formula	symmetry	system	experimental value	method	remark	formation energy per atom [eV/atom]
MnZnSe2	P-3m1	-	-	LDA	doubtful: it includes the strain energy of another functional's geometry	-0.35
CdIn2S4	Ama2	-	-	r²SCAN+D3(BJ)	doubtful: it includes the strain energy of another functional's geometry	-0.82
1T-PtSSe	-	-	-	PET-OMat-S (machine-learned potential)	doubtful: it includes the strain energy of another functional's geometry	-0.34
theta-aluminium oxide	-	-	Al2O3 (R-3c): formation enthalpy = -1675 kJ/mol (298.15 K)	r²SCAN+D4	doubtful: it includes the strain energy of another functional's geometry	-3.40
GaAl7As4Sb4	Cm	-	-	PET-OMAD-S (machine-learned potential)	-	-0.24
MnP2SnS6	C2	sheet, 1 layer	-	rev-vdW-DF2	-	-0.38
HfZrN2	P2/m	-	-	PBE	doubtful: it includes the strain energy of another functional's geometry	-1.74
W4SeTe7	Pm	-	-	r²SCAN+rVV10	-	-0.14
TiPdSi2	P2_1/m	-	-	AM05	doubtful: it includes the strain energy of another functional's geometry	-0.58
fluorite-type PtAl2	Fm-3m	-	formation enthalpy = -252 kJ/mol (quoted from the de Boer and Pretorius compilations)	RPBE	doubtful: it includes the strain energy of another functional's geometry	-0.84
HfSeTe	P3m1	atomically thin sheet, 1 monolayer	-	PBE+D3(BJ)	-	-0.95
Ta2As3P	C2/m	-	-	r²SCAN	doubtful: it includes the strain energy of another functional's geometry	-0.58
CdZn4Se5	I-4m2	-	-	PBEsol	-	-0.63
PdSn4	Ccce	-	formation enthalpy = -135 kJ/mol	r²SCAN	doubtful: it includes the strain energy of another functional's geometry	-0.16
Sn3SSe2	P-3m1	-	-	MACE-MPA-0 (machine-learned potential)	-	-0.42
CaMg2Bi2	P-3m1	-	-	MACE-MPA-0 (machine-learned potential)	-	-0.54